When MnAl2Si in P63/mmc is calculated with GGA-PBEsol, the length of lattice vector a is 3.971 angstrom, the c-axis length is 7.937 angstrom, the volumetric mass density is 4.198 g/cm³ and the average nearest-neighbor distance is 2.454 angstrom.
We ran r²SCAN on monoclinic ordered Rb0.5Li0.5HBrCl in C2 ([010] axis strained by +2.4%, remaining dimensions unchanged) and found that its hole effective mass (harmonic mean over directions) is 1.638 mₑ.
When InF3 in R-3c (+1.5% biaxial strain in the (0001) plane) is calculated with PBE0@PBE, the computed electronic band gap is 7.1 eV. Experimentally, unstrained InF3 (R-3c) has a band gap of 8.2 eV.
When CsCrS2 in Immm (spins ferromagnetic) is calculated with r²SCAN, the length of lattice vector a is 5.821 angstrom, the lattice constant b is 7.182 angstrom, the c-axis length is 11.86 angstrom, the volumetric mass density is 3.336 g/cm³ and the average nearest-neighbor distance is 2.596 angstrom.
When trigonal BaY2Se3 in P-3m1 (ordering with P3m1 symmetry, 17% of pairs unlike) is calculated with GGA-PBEsol, the E_form is -1.9 eV atom⁻¹.
When CrB-type ScSi (under an applied pressure of 4 GPa) is calculated with MS1, the mean atomic volume is 18 Å³ per atom.
We ran r²SCAN on Y4Sb3S in Pmm2 (+1.5% biaxial strain in the (100) plane) and found that its length of lattice vector a is 4.212 angstrom, its lattice constant b is 7.401 angstrom, its c-axis length is 7.492 angstrom, its volumetric mass density is 5.353 g/cm³, its average nearest-neighbor distance is 3.056 angstrom and its shortest Y–X distance (X in the first shell) is 3.027 angstrom.
When trigonal ordered Cd0.75Mg0.25S0.25Se0.75 in P3m1 is calculated with r²SCAN (remark: without LO-TO splitting), the highest optical phonon frequency at Γ is 304 cm^-1.
When monoclinic Ge6Se5Te in C2/m is calculated with WC, the mean atomic volume is 23 Å³ per atom.
We ran r²SCAN on monoclinic ordered BaHg2Si1.5Ge0.5O7 in Pm and found that its volumetric mass density is 6.609 g/cm³, its average nearest-neighbor distance is 1.843 angstrom, its length of lattice vector a is 7.108 angstrom, its lattice constant b is 7.179 angstrom, its c-axis length is 7.971 angstrom and its lattice angle β of the conventional cell is 115.8 °.
We ran r2SCAN-L on SnTe2 in P63mc (-2% biaxial strain in the (0001) plane) and found that its density of electronic states g(E) within roughly 0.2 eV on either side of the Fermi level is 0.376 states/eV per atom.
We ran GGA-PBEsol on tetragonal NaLaTi2O6 in P4/mmm (+0.8% strain applied along the [110] axis) and found that its mean atomic volume is 12 Å³ per atom.
We ran GW (G₀W₀@HSE06) on Na4CdAs2 in R-3m and found that its computed electronic band gap is 1.6 eV.
When bismuthinite (Bi2S3) ((100)-plane biaxial strain: +3%) is calculated with rev-vdW-DF2, the electron effective mass is 0.38 mₑ. Measurements on Bi2S3 (Pnma) find an electron mass of 0.76 m_e (polycrystal, 3.4e+19 carriers per cm³, 295 K).
We ran PBEsol+DMFT on tetragonal Pb2HfNbO6 in P4/mmm and found that its largest long-lived d-shell local moment in the paramagnetic state is 0.400 μB, its highest instantaneous on-site magnetic moment of the d electrons is 1.484 μB and its m*/m_band is 1.360.
We ran PET-MAD-S 1.6 (machine-learned potential) on hexagonal Ti2NbCu6 in P6/mmm and found that its lowest zone-center optical phonon frequency (negative if imaginary) is 16.85 cm^-1.
When monoclinic ordered YCuSe0.75S0.25Te in Pm is calculated with r2SCAN+SOC (remark: doubtful: it includes the strain energy of another functional's geometry), the E_form is -1.2 eV atom⁻¹.
When gamma-TeO2 is calculated with optB88-vdW, the computed electronic band gap is 3.1 eV. Experimentally, TeO2 (α, P41212) has an optical gap of 3.75 eV.
When hexagonal Co3Ni in P6_3/mmc (under an applied pressure of 8 GPa) is calculated with vdW-DF-cx, the density of electronic states g(E) within roughly 0.2 eV on either side of the Fermi level is 0.669 states/eV per atom, the spin polarization near EF is -51.34 % and the largest atomic spin magnetic moment is 1.561 μB.
We ran HSE06+D3 on triclinic C10H5Cl2NO2 in P-1 (under an applied pressure of 3 GPa) and found that its computed direct gap Eg,dir is 3.647 eV.
When rhombohedral Fe2Co2Pd3 in R3m ((0001)-plane biaxial strain: +0.8%) is calculated with HSE06, the density of electronic states g(E) within roughly 0.2 eV on either side of the Fermi level is 0.396 states/eV per atom, the spin polarization near EF is -42.40 % and the largest atomic spin magnetic moment is 3.386 μB.
We ran PBE0-1/3 on monoclinic La7YO12 in Pm and found that its computed direct gap Eg,dir is 5.522 eV and its 50th-percentile optical transition energy is 11.35 eV.
We ran AM05 on trigonal InGa5AsSb5 in P3m1 (-1.2% strain applied along the [0001] axis) and found that its mean atomic volume is 29 Å³ per atom.
When monoclinic PbTiAs2O8 in C2/m is calculated with HSE06, the optical absorption threshold at 10 per micron is 4.536 eV, the reflectivity at 589 nm is 10.21 %, the n(589 nm) is 1.939, the imaginary part of the refractive index at 589 nm is 0.000, the n(193 nm) is 2.025 and the imaginary part of the refractive index at 193 nm is 0.762.